DFT results

ScIn2GaN4 (R3m, no. 160), point defect Si_{In} (site 2 of 2), 1 in every 8 substituted by HSE06 hybrid DFT → calculated widest gap near the Fermi level 1.141 eV, calculated gap between filled and empty levels 0.000 eV
Cd2Zn6S5Se3 (P3m1, no. 156), point defect V_{S} (q = 0) (site 3 of 5), 48 atoms per supercell, pure elements as reference by r2SCAN meta-GGA → defect formation energy 4.23 eV
MnGa6 (Cmcm), neutral Ga vacancy (site 2 of 3), 28-atom cell by HSE06 hybrid DFT → density of states within about 0.4 eV of the Fermi level 0.360 states/eV per atom, spin polarisation near the Fermi level -7.13 %, net spin moment of the cell 11.76 μB, largest spin moment on one atom 3.439 μB
UCu2P2 (P-3m1), (11-20) surface, 5.8 Å film by PBEsol+SOC → net moment 0.35 μB per atom
HfTi3As2P2 (P3m1, no. 156) by r2SCAN meta-GGA → density of states within about 0.4 eV of the Fermi level 0.379 states/eV per atom
NiB4 (R-3m, no. 166) by r2SCAN meta-GGA → density of states within about 0.2 eV of the Fermi level 0.159 states/eV per atom
Ba2Pd3AgIn4 (C222, no. 21), point defect Cd_{In} (site 2 of 3), 1 in every 12 substituted by BEEF-vdW → substitution energy 0.17 eV
L12 Ni3Fe (Pm-3m, no. 221) by DFT-LDA → net moment 1.15 μB per atom [experimental value: saturation moment per atom 1.183 μB (magnetic induction)]
Zn3V2O8 (Cmce), Ir substituting for Zn (site 2 of 2), 1 in 6 by HSE06 hybrid DFT → calculated widest gap near the Fermi level 1.527 eV, calculated gap between filled and empty levels 0.000 eV, net spin moment of the cell 1 μB, largest spin moment on one atom 0.417 μB [experimental value: undoped Zn3V2O8 (Cmce): band gap 2.96 eV (powder, UV-vis absorption edge with integrating sphere)]
Pd3Cu (P63/mmc), (0001) surface, 11.1 Å film by BEEF-vdW → surface energy 1.27 J/m²
Ta3Nb2CrC6 (P3m1, no. 156), point defect Fe_{Cr}, 1 in every 4 substituted by DFT (PBEsol) → density of states within about 0.4 eV of the Fermi level 0.385 states/eV per atom, spin polarisation near the Fermi level 5.43 %, net spin moment of the cell 6.222 μB, largest spin moment on one atom 1.646 μB
Hf5Bi4 (I4/m, no. 87), point defect Bi_{i} (q = 0), periodic cell with 27 atoms by rMS-RPBEl → density of states within about 0.4 eV of the Fermi level 0.792 states/eV per atom
Co2AgS4 (I41/amd, no. 141) by HISS → density of states within about 0.4 eV of the Fermi level 0.324 states/eV per atom
Zn6InGa8 (R-3, no. 148) by r2SCAN meta-GGA → density of states within about 0.4 eV of the Fermi level 0.311 states/eV per atom
Zr2Ti2GeSi (P4mm, no. 99) by optB86b-vdW → density of states within about 0.4 eV of the Fermi level 0.847 states/eV per atom
BaIrGe (P4/nmm, no. 129), (100)-oriented surface, 8.4 Å thick by HSE06 hybrid DFT (remark: doubtful) → density of states within about 0.2 eV of the Fermi level 0.344 states/eV per atom